HoAs (space group Fm-3m)
functional: revTPSS
remark: not the ground state
total magnetic moment per atom: 2.0 μB per atom

Mn3AlC (space group Pm-3m)
functional: PBE
total magnetic moment per atom: 0.8 μB per atom
expt.: saturation moment per atom = 0.756 μB

NiSnNb2O8 (space group C2/m), -0.5% biaxial strain in the (001) plane
functional: PBE
total magnetic moment per atom: 0.2 μB per atom

Sr2RuTiO6 (space group #123), +1.6% biaxial strain in the (001) plane
functional: LDA
remark: doubtful
total magnetic moment per atom: 0.0 μB per atom

FeSi (space group P213), on the lattice of RuSi
functional: PBE
total magnetic moment per atom: 0.5 μB per atom
expt.: unstrained FeSi (phase not stated): saturation moment per atom = 0.1 μB (5 K, disordered alloy, per Fe atom, magnetisation measurements)

CoAg2Cu2 (space group R3m), +0.5% biaxial strain in the (0001) plane
functional: PBEsol
total magnetic moment per atom: 0.3 μB per atom

Ni5Au3 (space group #139)
functional: r2SCAN
total magnetic moment per atom: 0.4 μB per atom

Ru4PtCu4Al3 (space group Cm), -1% biaxial strain in the (001) plane
functional: PBE
total magnetic moment per atom: 0.1 μB per atom

CrTiCN (space group #160)
functional: SCAN
total magnetic moment per atom: 0.6 μB per atom

WVS3Se (space group #156)
functional: r²SCAN+D3(BJ)-ATM
total magnetic moment per atom: 0.2 μB per atom

ordered MnSe0.5Te0.5 (space group #10)
functional: HSEsol
total magnetic moment per atom: 0.0 μB per atom

CaEu2Ga3Si3 (space group P63/mmc)
functional: PBE+U
total magnetic moment per atom: 1.6 μB per atom

body-centered cubic nickel
functional: r2SCAN
total magnetic moment per atom: 0.6 μB per atom
expt.: Ni (bcc, Im-3m): saturation moment per atom = 0.52 μB (film under 3.5 nm thick on GaAs(001))

fct iron platinum
functional: LDA
total magnetic moment per atom: 1.6 μB per atom
expt.: net moment = 1.7 μB/atom

alpha-lithium ferrophosphate
functional: WC
total magnetic moment per atom: 0.6 μB per atom
expt.: saturation moment per atom = 0.6286 μB (orthorhombic olivine, single crystal, in a saturating field, 5 K, pulsed-field magnetization)

BaEuPbP2 (space group Cmc21)
functional: PBE+U
total magnetic moment per atom: 1.4 μB per atom